Calculated properties

[r²SCAN] Pd2BiTe in P-6m2, -1.2% uniaxial strain along [1-100]: calculated band gap = 0.00 eV
[r2SCANh] Sn2PtS4Se2 in C2/m: calculated band gap = 1.19 eV
[HSE] low cristobalite (silica), +4.5% shear strain between [001] and [100] (remark: doubtful: the cell may not be fully relaxed): calculated band gap = 7.36 eV [experiment: unstrained SiO2 (α-quartz, P3121): band gap 8.9 eV]
[DFT-LDA] Li2Ge2Te3 in C2/m: calculated band gap = 0.77 eV
[GGA-PBEsol] Co5Ti6 in Immm, on the lattice of Co5Al6: calculated band gap = 0.00 eV
[HSEsol] WCr10 in C2/m, +0.5% biaxial strain in the (010) plane: calculated band gap = 0.00 eV
[HSE06+D3(BJ)] aluminum antimonide in Cmcm: calculated band gap = 0.00 eV [experiment: AlSb (F-43m): band gap 1.6 eV]
[r²SCAN] Ni5AgSe in P4/mmm: calculated band gap = 0.00 eV
[HSEsol] TiNi2Zn in P4/mmm: calculated band gap = 0.00 eV
[r²SCAN] VFeCoNi in Pmmm (remark: doubtful): calculated band gap = 0.00 eV
[HSE] Y4LuP5 in I4/m, +3% biaxial strain in the (001) plane: calculated band gap = 0.00 eV
[HSE] Ta2W3Mo2 in R-3m, -2% biaxial strain in the (0001) plane: calculated band gap = 0.00 eV
[optB86b-vdW] Nb2W3Mo4 in P-3m1: calculated band gap = 0.00 eV
[sX-LDA] B20 cobalt monogermanide in P2_13, -1.2% biaxial strain in the (001) plane: calculated band gap = 0.00 eV [experiment: unstrained CoGe (P213): band gap 0 eV (metallic, no gap)]
[TASK] Cd2Zn4S5Te in P3, -4.5% biaxial strain in the (0001) plane: calculated band gap = 2.87 eV
[r²SCAN] CoNiW2P4 in P-3m1, +4.5% shear strain between [0001] and [1-100]: calculated band gap = 0.00 eV